Compound & Symmetry & System & experiment & Theory & Remark & Volume [Å³ per atom] \\
\hline
BaMgGa3 & I-4m2 & - & - & mBEEF & - & 24 \\
Mg4RhPd & P4/mmm & - & - & PET-OMAD-S (machine-learned potential) & - & 17 \\
Ba3PtN & Pm-3m & - & - & optB88-vdW & - & 32 \\
barium zincate & Cmcm & - & BaZnO2 (P3121): volume 16.84 Å³/atom (diffraction) & DFT (r2SCAN) & - & 16 \\
zinc-blende cadmium(II) sulfide & - & - & volume 24.81 Å³/atom (diffraction) & DFT-PBEsol & - & 25 \\
Nb2AlC & R-3m & - & - & hybrid DFT (HSE06) & - & 15 \\
Ti2Co & I4/mmm & - & Ti2Co (Fd-3m): volume 12.70 Å³/atom (diffraction) & r²SCAN+rVV10 & - & 14 \\
chalcopyrite-type CuPN2 & - & [001] axis strained uniaxially by -3.6% & - & DFT (r2SCAN) & - & 9 \\
rhombohedral potassium iodate & R3m & - & KIO3 (P1): volume 17.76 Å³/atom (diffraction) & hybrid DFT (HSE06) & - & 18 \\
MnCo & Pmma & under 2 GPa pressure & - & HSE12 & - & 10 \\
Cu2CdGeS3Te & Cm & - & - & DFT-PBEsol & - & 21 \\
WMo2Cr & F-43m & biaxial ε∥ = -0.75%, (001) plane & - & MACE-MPA-0 (machine-learned potential) & - & 15 \\
digallium tritelluride & Imm2 & - & - & DFT (r2SCAN) & - & 32 \\
Hf2InC & R3m & - & - & HSEsol & - & 17 \\
Sr3Al2As4 & C2/c & biaxial ε∥ = -0.75%, (100) plane & - & DFT-PBEsol & - & 26 \\
KNaCuAs & Ama2 & - & - & DFT (r2SCAN) & - & 25 \\
Pt2Au & Fmmm & - & - & DFT (r2SCAN) & - & 16 \\
NbCo2Pt & Fm-3m & - & - & DFT-PBEsol & - & 13 \\
CrRu2Ga & Fm-3m & - & - & PET-OMat-S (machine-learned potential) & - & 13 \\
PbWO5 & Cm & - & - & DFT (r2SCAN) & - & 15 \\
NiPtCu8 & P2/m & - & - & hybrid DFT (HSE06) & - & 12 \\
Pb2CdSn3Te6 & C2/m & - & - & MS0 & - & 32 \\
CaAg2Ga & R-3m & - & - & vdW-DF-cx & doubtful: it relaxed to a cell whose proportions differ from the given one's by over 8% & 21 \\
magnesium gallium selenide & P-42m & - & - & r²SCAN-L & - & 25 \\
Pb4SnS4Se & R-3m & biaxial ε∥ = +1%, (0001) plane & - & DFT-PBEsol & - & 26 \\
VMoSi2C4 & P3m1 & under 4 GPa pressure & - & DFT (r2SCAN) & - & 11 \\
Cs2AuCl & Cmcm & +1.2% biaxial strain in the (001) plane & - & DFT-PBEsol & - & 41 \\
Sb4Se3Te3 & Cm & - & - & HSE06+D3 & - & 30 \\
MgLaNi2As2 & P-3m1 & - & - & TM & - & 17 \\
BaCaAg2Zn2 & P-3m1 & - & - & optB88-vdW & - & 25 \\
Mg6CdZnSe8 & P4/mmm & - & - & DFT-PBEsol & - & 20 \\
Rb2ZnGeTe4 & I-42m & - & - & OFR2 & - & 33 \\